Calculated properties

| Compound | Symmetry | Method | Remark | Volume per atom [Å³ per atom] | experimental value |
|---|---|---|---|---|---|
| YLuF6 | #225 | PET-MAD-S 1.6 (machine-learned potential) | - | 19.9 | - |
| InAuZrTe3 | #11 | DFT-PBEsol | - | 27.6 | - |
| Na3LiTi4Ir4Sn4 | P-43m | DFT-r2SCAN | - | 16.4 | - |
| ordered FrLiZn0.5Hg0.5Se2 | #21 | DFT-PBEsol | - | 26.9 | - |
| Pt4Cd3Al | #69 | SevenNet-0 (machine-learned potential) | - | 16.9 | - |
| Y6LuGaO | #216 | MS1 | - | 26.4 | - |
| ordered Cs0.5Rb1.5TeCl4Br2 | #115 | DFT-PBEsol | - | 31.7 | - |
| cupric molybdate (CuMoO4) | #63 | DFT-r2SCAN | - | 12.8 | CuMoO4 (P-1): volume 11.13 Å³/atom (diffraction) |
| ZnPbAsSb | #24 | DFT-r2SCAN | - | 29.8 | - |
| PdTa2S4TeSe | Cm | r²SCAN+D3(BJ) | - | 21.1 | - |
| Sc4Co3RuC8 | #121 | HISS | - | 10.2 | - |
| Cr5Ir4 | #139 | MACE-MPA-0 (machine-learned potential) | - | 13.2 | - |
| LaAg3Sb2 | #164 | r²SCAN+D3(BJ) | - | 23.4 | - |
| ZrVMoGa4 | I-4m2 | DFT-r2SCAN | - | 15.7 | - |
| WRh2 | #141 | DFT-PBEsol | - | 14.1 | - |
| TiPdIn | #194 | DFT-r2SCAN | - | 17.2 | - |
| Pd4Pt2CoAl2 | #8 | DFT-PBEsol | - | 13.9 | - |
| Mn2CoCuZn4 | #47 | SevenNet-0 (machine-learned potential) | - | 13.0 | - |
| Sr4Ir2Cd3In | #8 | HSE12s | - | 29.1 | - |
| CrTe2I | #12 | rVV10 | - | 31.7 | - |
| lanthanum(III) fluoride (LaF3) | #194 | DFT-PBEsol | - | 13.5 | volume 13.70 Å³/atom (diffraction) |
| CuCl4 | #12 | rev-vdW-DF2 | - | 25.7 | - |
| Nb4Ni3PtSi8 | I-42m | DFT-PBEsol | - | 13.9 | - |
| Sn2GeCl8 | P21/c | rVV10 | - | 26.3 | - |
| Sr2IrPtGa4 | #6 | DFT-r2SCAN | - | 21.6 | - |
| La3MnGa3Ge2 | #189 | MACE-MPA-0 (machine-learned potential) | not the ground state | 22.8 | - |
| WRhPt | #107 | DFT-r2SCAN | - | 14.9 | - |
| calcium zirconium trioxide (CaZrO3) | #63 | SevenNet-l3i5 (machine-learned potential) | - | 13.0 | CaZrO3 (Pm-3m): volume 12.99 Å³/atom (diffraction) |
| V7WMo4Pd4 | I4mm | PET-MAD-S 1.6 (machine-learned potential) | - | 14.5 | - |
| Ba4Au3 | #166 | DFT-r2SCAN | - | 36.3 | - |
| Co2Ni | I41/amd | DFT-r2SCAN | - | 10.7 | - |
| RbKScSbTe4 | P2/m | DFT-HSE06 | - | 35.0 | - |